Computed values

r2SCAN predicts that Be1 Cd5 S3 Se3 (space group P3m1) has a cell volume per atom of 25.1 Å³/atom.

PBEsol predicts that Mg2 O3 Zn1 (space group P-3m1) (-1.2% biaxial strain in the (0001) plane) has a cell volume per atom of 9.3 Å³/atom.

In experiments on unstrained HfO2 (P21/c), the volume is 11.53 Å³/atom (diffraction). PBE gives monoclinic HfO2 (space group P21/c) (+1% biaxial strain in the (001) plane) a cell volume per atom of 11.9 Å³/atom.

Experiment gives Cu1 O2 (Fmmm) a volume of 18.93 Å³/atom (diffraction). PBE+D3(BJ) predicts that Cu1 O2 (space group Cmcm) has a cell volume per atom of 9.7 Å³/atom.

PET-OMAD-S+D3(BJ) (machine-learned potential) gives CdI2-type HfSe2 (-0.8% biaxial strain in the (0001) plane) a cell volume per atom of 22.2 Å³/atom.

PET-OMAD-S (machine-learned potential) gives Ge2 Sn1 Te3 (space group Cm) a cell volume per atom of 27.8 Å³/atom.

SevenNet-l3i5 (machine-learned potential) predicts that Ge13 Si1 (space group R3m) has a cell volume per atom of 23.5 Å³/atom.

PET-OMat-S (machine-learned potential) predicts that N8 Si5 Zr1 (space group Pm) has a cell volume per atom of 11.7 Å³/atom.

PBEsol gives Mo2 N4 W1 Zr1 (space group P2/m) a cell volume per atom of 10.3 Å³/atom.

In the lab, NbO2 (I41/a) shows a volume of 11.59 Å³/atom (diffraction). PW91 gives rutile NbO2 (space group P42/mnm) a cell volume per atom of 12.0 Å³/atom.

In the lab, AlTaO4 (C2/m) shows a volume of 11.73 Å³/atom (diffraction). PET-OMat-S (machine-learned potential) gives AlTaO4 (space group Pnc2) a cell volume per atom of 10.4 Å³/atom.

PET-OMAD-S (machine-learned potential) gives N5 Sc4 Y1 (space group R-3m) a cell volume per atom of 11.8 Å³/atom.

PBE predicts that Mn1 W3 (space group R-3m) has a cell volume per atom of 15.0 Å³/atom.

Measurements on AuCd (Pm-3m) find a volume of 18.30 Å³/atom (diffraction). LDA predicts that B2 AuCd (space group Pm-3m) has a cell volume per atom of 17.7 Å³/atom.

CHGNet 0.3.0 (machine-learned potential) predicts that Al1 Ga1 Se8 V2 (space group C2) (+0.75% biaxial strain in the (001) plane) has a cell volume per atom of 28.8 Å³/atom.

PBE gives Al1 O3 V1 (space group R3c) (spins alternating (0001) planes) a cell volume per atom of 9.5 Å³/atom.

MACE-MPA-0 (machine-learned potential) predicts that Co1 Ni4 Si10 (space group R-3m) (-0.75% uniaxial strain along [0001]) has a cell volume per atom of 13.3 Å³/atom.

Experimentally, C1 Si1 (51-layer polytype, R3m) has a volume of 10.34 Å³/atom (diffraction). SevenNet-0 (machine-learned potential) gives C1 Si1 (space group Cm) a cell volume per atom of 10.6 Å³/atom.

EAM (force field) predicts that Mo1 W2 Zr1 (space group P2/m) (at 20 GPa) has a cell volume per atom of 15.8 Å³/atom.

SevenNet-0 (machine-learned potential) predicts that K1 La1 Nb1 O6 Zr1 (space group F-43m) (at 10 GPa) has a cell volume per atom of 13.3 Å³/atom.

GFN1-xTB (tight binding) gives As1 In4 P3 (space group Cm) (+0.5% biaxial strain in the (010) plane) a cell volume per atom of 27.1 Å³/atom.

PBEsol gives Cu2 Hg3 Pt3 (space group P4mm) a cell volume per atom of 16.2 Å³/atom.

As measured, unstrained HfN (Fm-3m) has a volume of 11.53 Å³/atom (diffraction). MACE-MPA-0 (machine-learned potential) predicts that δ-HfN (+3% biaxial strain in the (001) plane) has a cell volume per atom of 12.1 Å³/atom.

rigid-ion Morse (force field) predicts that O6 Sn1 Sr2 Ti1 (space group P4/mmm) (-0.5% uniaxial strain along [100]) has a cell volume per atom of 12.7 Å³/atom.

PET-OMat-S (machine-learned potential) gives Co2 Ni3 Si10 (space group R-3m) (+1% uniaxial strain along [0001]) a cell volume per atom of 13.1 Å³/atom.

MACE-MPA-0 (machine-learned potential) predicts that Ge1 Si3 (space group R3m) (-2.4% biaxial strain in the (0001) plane) has a cell volume per atom of 20.3 Å³/atom.

PBEsol predicts that O8 Rh1 Sb1 Sr4 (space group C2/m) has a cell volume per atom of 14.1 Å³/atom.

PBEsol gives PbAl2SnO6 (space group P4/mmm) a cell volume per atom of 10.4 Å³/atom.

PBEsol predicts that Ca2 Nb1 O6 Ti1 (space group P4/mmm) has a cell volume per atom of 12.0 Å³/atom.

PBEsol gives Al2 Dy1 La1 O6 (space group R32) a cell volume per atom of 10.5 Å³/atom.

PBEsol predicts that N2 Sc1 Y1 (space group P4/mmm) has a cell volume per atom of 12.8 Å³/atom.

CHGNet 0.3.0 (machine-learned potential) predicts that B1 MgSe has a cell volume per atom of 20.8 Å³/atom.